Computed values

Within PBE+D3(BJ), ordered In0.75Ga0.25Se (P3m1) (+3.6% shear strain between [1-100] and [0001]) is found to have a strain energy of 0.921 meV atom⁻¹ and a shear component of the stress tensor of 0.271 GPa.
ordered Ge0.3Si0.7 (Imm2) (+1.5% biaxial strain in the (001) plane) was studied in HSE06@PBE, where its calculated minimum vertical band gap equals 1.301 eV.
Within DFT-PBEsol, ordered Mg0.375Zn0.625O (Cm) is found to have a volume of 11.9 Å^3/atom.
ordered Ge0.5Si0.5O2 (Cmmm) was studied in LDA+U (remark: without LO-TO splitting), where its highest optical phonon frequency at Γ equals 894 1/cm.
Within DFT-PBEsol, Pb2TiMoO6 (P4/mmm) is found to have a density of 8.848 g/cm3, an average nearest-neighbour interatomic distance of 2.113 angstrom, a cell length a of 3.925 angstrom, a unit cell dimension c of 7.971 angstrom and an average Pb-site bond length (12 nearest neighbors) of 2.791 angstrom.
Within PET-OMat-S (machine-learned potential), Ca2TiFeO6 (P4/mmm) is found to have a volume of 11.5 Å^3/atom.
YInGa2O6 (P-3m1) was studied in SevenNet-l3i5+D3(BJ) (machine-learned potential), where its lowest zone-center optical phonon frequency (negative if imaginary) equals 88.99 1/cm.
CuPt-ordered InGaAs2 (R3m) (+2% biaxial strain in the (0001) plane) was studied in MACE-MPA-0 (machine-learned potential) (remark: without LO-TO splitting), where its highest optical phonon frequency at Γ equals 233 1/cm.
As measured, Co2P (Pnma) has a volume of 10.92 Å³/atom (diffraction). dicobalt phosphide (Fm-3m) was studied in DFT (LDA), where its volume equals 10.8 Å^3/atom.
Experiment gives unstrained NiMn (Pm-3m) a volume of 13.23 Å³/atom (diffraction). Within DFT (LDA), B2 NiMn (Pm-3m) (+1% biaxial strain in the (001) plane) is found to have a volume of 11.4 Å^3/atom.
Within DFT-r2SCAN, rutile tin dioxide (P42/mnm) (remark: doubtful) is found to have an average nearest-neighbour interatomic distance of 2.059 angstrom and an average Sn-site bond length (6 nearest neighbors) of 2.064 angstrom.
CoCuIn (P3m1) was studied in DFT-PBEsol, where its E_f equals 0.30 eV/atom.
Within LDA (VWN), YbAu2In (Fm-3m) (+1.5% biaxial strain in the (111) plane, other dimensions held) is found to have a density of states N(E) averaged over approximately EF ± 0.2 eV of 1.183 states/eV per atom and an avg. Fermi velocity vF of 3.374 10⁵ m/s.
CsLaTi2Se6 (P-6m2) was studied in DFT-PBE, where its density of states N(E) averaged over approximately EF ± 0.2 eV equals 0.364 states/eV per atom.
ordered In0.5Ga0.5S (R3m) was studied in PBE+D3(BJ), where its density equals 4.367 g/cm3, its average nearest-neighbour interatomic distance equals 2.442 angstrom, its cell length a equals 3.723 angstrom, its unit cell dimension c equals 23.63 angstrom and its average S-site bond length (3 nearest neighbors) equals 2.442 angstrom.
LuIn2Ge (P4/mmm) was studied in DFT-PBE, where its volume equals 22.7 Å^3/atom.
LaFeGe3 (I4mm) was studied in DFT-PBEsol, where its c-axis resistivity–mean free path product equals 13.54 10⁻¹⁶ Ω m².
ordered Mg0.5Zn0.5Se (P63mc) was studied in PET-MAD-S 1.6 (machine-learned potential) (remark: without LO-TO splitting), where its highest optical phonon frequency at Γ equals 335 1/cm.
Within DFT-PBE, a nanosheet of HfZrTe2Se2 (-0.8% biaxial strain in its plane) is found to have a strain energy of 1.269 meV atom⁻¹ and an avg. in-plane σ2D (tension > 0) of -0.577 N/m.
When CsH (Fm-3m) is measured, the band gap is 4.4 eV (at zero pressure). CsCl-type cesium hydride was studied in GW (G0W0@PBE), where its calculated energy gap equals 4.39 eV.
As measured, LaB6 (Pm-3m) has a volume of 10.26 Å³/atom (diffraction). LaB6 (Pm-3m) was studied in DFT-PBEsol, where its volume equals 10.1 Å^3/atom.
Within DFT-HSE06, SnSi3O8 (Pmm2) is found to have a calculated minimum vertical band gap of 5.004 eV.
NbSi (Cmmm) was studied in DFT-PBEsol, where its volume equals 15.4 Å^3/atom.
ordered Nb0.5Ta0.5N (P-6m2) (-1% biaxial strain in the (0001) plane) was studied in PET-OMAD-S (machine-learned potential), where its volume equals 10.3 Å^3/atom.